First-principles data

crystal  symmetry  system  method  remark  result  measured
zinc-blende BP  F-43m  -  BLYP  -  volume per atom 12.2 Å³/atom  volume 11.68 Å³/atom (diffraction)
MnWB4  Immm  -  DFT (r2SCAN)  doubtful  volume per atom 8.5 Å³/atom  -
Ba2GaBiO6  Fm-3m  -  MACE-MPA-0+D3(BJ) (machine-learned potential)  without LO-TO splitting  highest phonon wavenumber at q = 0 (without LO–TO splitting) 642 1/cm  -
ScHgZnAl  F-43m  -  DFT (PBEsol)  -  volume per atom 17.9 Å³/atom  -
SrCaIr2Fe2Ge4  C222  -  PET-OMat-S (machine-learned potential)  -  lowest q = 0 optical phonon frequency ν_opt (minus sign if imaginary) 72.58 1/cm  -
MnRu  Pmma  -  DFT-LDA  -  near-Fermi-level density of states (DOS, window half-width ≈ 0.4 eV) 1.096 states/eV per atom  -
Ru3TiAl2  P-3m1  -  DFT-LDA  -  longitudinal sound velocity vl (polycrystalline) 6.777 km s⁻¹; transverse sound velocity vt of the polycrystalline aggregate 3.657 km s⁻¹; Debye temperature derived from elastic moduli 514.0 K  -
BeZnS2  P-4m2  -  GLLB-SC  -  electron band mass 0.45 m₀  -
Pb5Hg2S6Se  Imm2  -  DFT (r2SCAN)  -  formation energy -0.37 eV atom⁻¹  -
Sr2CuAg  P4/mmm  -  DFT (PBEsol)  -  direction-averaged ρλ 11.12 10⁻¹⁶ Ω m²; product of resistivity and electron mean free path in the ab plane 11.11 10⁻¹⁶ Ω m²; bulk resistivity × MFP, c direction 11.14 10⁻¹⁶ Ω m²; Poisson's ratio (Hill) 0.274; longitudinal sound velocity vl (polycrystalline) 3.269 km s⁻¹; transverse sound velocity vt of the polycrystalline aggregate 1.825 km s⁻¹  -
Ir2CoNi  C2/m  +0.75% uniaxial strain along [100]  DFT (PBEsol)  -  volume per atom 12.5 Å³/atom  -
W3VSi2C6  P3m1  at 5 gigapascals  DFT (r2SCAN)  -  volume per atom 11.5 Å³/atom  -